DFT results

tetragonal TaCuZn2 intermetallic in P4mm, no. 99 / r2SCAN / volume: 14.2 Å³/atom
orthorhombic Zn2NBr in Pna2_1, no. 33 / r2SCAN / r2SCAN gap without the coupling: 2.54 eV; vs measured: band gap 3.28 eV